Computed values

TM gives AuAsS [Cm] (remark: doubtful: it includes the strain energy of another functional's geometry) an E$_{form}$ of 0.13 eV per atom.

PBEsol gives TlNbO4 [Pnc2] an E$_{form}$ of -1.87 eV per atom.

PBEsol gives TiRu$_{2}$CN$_{2}$ [I4/mmm] an E$_{form}$ of 0.02 eV per atom.

TM predicts that copper indium sulfide [R3m] (remark: doubtful: it includes the strain energy of another functional's geometry) has an E$_{form}$ of -0.41 eV per atom. In experiments on CuInS2 (I-42d), the formation enthalpy is -221.7 kJ/mol.

r2SCAN+D3(BJ) gives BiAgCa [F$\bar{4}$3m] an E$_{form}$ of -0.63 eV per atom.

LDA gives Sn$_{2}$Sb$_{2}$Te$_{5}$ [P$\bar{3}$m1] an E$_{form}$ of -0.19 eV per atom.

LAK predicts that Be$_{2}$GeSiP$_{4}$ [I$\bar{4}$] (remark: doubtful: it includes the strain energy of another functional's geometry) has an E$_{form}$ of -0.38 eV per atom.

HSE06 gives HgCdO$_{2}$ [P6$_{3}$/mmc] an E$_{form}$ of -0.70 eV per atom.

HSE06 predicts that BiBa$_{2}$Na$_{2}$Sb [P$\bar{4}$m2] has an E$_{form}$ of -0.89 eV per atom.

SCAN gives Co$_{3}$GeAl$_{2}$ [P4/mmm] (remark: doubtful: it includes the strain energy of another functional's geometry) an E$_{form}$ of -0.48 eV per atom.

HSE06 gives MgLi$_{2}$ [Cmcm] an E$_{form}$ of -0.03 eV per atom.

PBEsol gives HgCdS$_{2}$ [I$\bar{4}$2d] an E$_{form}$ of -0.42 eV per atom.

PBEsol gives VPt2Ag [P4/mmm] an E$_{form}$ of -0.38 eV per atom.

HSE06 predicts that CuNa$_{2}$SiS$_{2}$Se$_{2}$ [Fmm2] has an E$_{form}$ of -0.70 eV per atom.

r²SCAN predicts that Al$_{6}$PSb$_{5}$ [P3m1] has an E$_{form}$ of -0.29 eV per atom.

PET-OMat-S+D3(BJ) (machine-learned potential) gives Al$_{2}$CuAgSe$_{4}$ [I$\bar{4}$2m] an E$_{form}$ of -0.54 eV per atom.